At the DFT (PBEsol) level, a Zn substitutional on Al in In₃Al₃SbP₂As₃ (P31m) (1 out of 9) shows a length of lattice vector a of 7.159 Å, a cell length c of 6.848 Å, a doped-site bond distance d_avg, averaged over the 4 nearest neighbours of 2.468 Å and a relative change in mean atomic volume of -0.457 %. According to DFT (PBEsol), a (112̄0)-oriented FeNiCu surface (P3m1) (5.0 Å slab) has an average DOS within approximately ±0.2 eV of the Fermi level of 0.911 states/eV per atom, a spin polarisation of the electronic states near the Fermi level of -57.13 % and a maximum site-projected spin moment of 2.825 Bohr magnetons. In the lab, bulk CdO (Fm-3m) shows a smallest direct gap of 2.28 eV (100 K, thermoreflectance). According to HSE06 hybrid DFT, a (110)-oriented zinc blende cadmium oxide surface (10.8 Å slab) has a calculated E_g (direct) of 1.496 eV. According to DFT (PBEsol), a (112̄0)-oriented ordered In₀.₈Al₀.₂P surface (R3m) (4.1 Å slab) has a conduction band minimum below the vacuum level of 3.7 eV. At the HSE06@PBE level, Mg3ZnO4 (Cmmm) shows a calculated E_gap of 5.3 eV. At the PET-MAD-S 1.6 (machine-learned potential) level, a S substitutional on Br in RuBr₃ (ruthenium(III) bromide) (P6₃/mcm) (1 out of 18) (remark: doubtful: it includes the strain energy of another functional's geometry) shows a substitutional energy of 0.4 eV. At the PET-OMAD-S (machine-learned potential) level, a (100)-oriented ordered InP₀.₆Sb₀.₄ surface (I4̄m2) (4.3 Å slab) shows a γ_surf of 0.5 J/m². According to r²SCAN+rVV10, HfZrN2 (P4/mmm) has an atomic volume of 12 Å^3/atom. At the r2SCAN meta-GGA level, a neutral Hf vacancy in HfNi₂Si₂ (I4/mmm) (25 atoms/cell) shows an average DOS within approximately ±0.4 eV of the Fermi level of 0.565 states/eV per atom. At the DFT-LDA level, a neutral Hf vacancy (site 1 of 2) in ordered Hf₀.₇₅Zr₀.₂₅O₂ (Amm2) (24-atom cell, chemical potentials of the pure elements) (remark: doubtful: it includes the strain energy of another functional's geometry) shows an energy of formation of 17.8 eV. At the DFT (PBE) level, a Pb substitutional on As (next to 3 Hf and 6 Ru) in Hf₃Ru₃As₂P (P3) (1 out of 6) (remark: doubtful: it includes the strain energy of another functional's geometry) shows a substitutional energy of 2.7 eV. According to MACE-MPA-0 (machine-learned potential), a neutral Y-on-Sc antisite (site 1 of 2) in YGaSc₄N₆ (P2/m) (24-atom cell, chemical potentials of the pure elements) has an energy of formation of 0.7 eV.